With evGW0@r2SCAN, we obtain for kawazulite (Bi2Te2Se) (strained +3.6% in shear between [11-20] and [1-100]) a calculated band gap of 0.6 eV. In experiments on unstrained Bi2Te2Se (kawazulite, rhombohedral tetradymite-type, R-3m), the band gap is 0.3 eV (single crystal, 295 K, infrared reflectance with Kramers-Kronig analysis). Calculations on NiHfP (P-6m2, #187) (biaxially strained by +2.4% in the (0001) plane) with r²SCAN yield a volume of 15 Å³/atom. With PET-OMat-S+D3(BJ) (machine-learned potential), we obtain for AlHgSBr (P3m1, #156) a volume of 27 Å³/atom. Calculations on ZrPb3O8 (C222) with AM05 (remark: doubtful: it includes the strain energy of another functional's geometry) yield a formation energy of -1.4 eV/atom.